LiInS2 in No. 156 by GGA-PBE => atomic volume 23.6 Å^3/atom; vs lab value: LiInS2 (Pna21): volume = 22.43 Å³/atom (diffraction)
TiPtSi2 in Pmmm by AM05 => atomic volume 13.8 Å^3/atom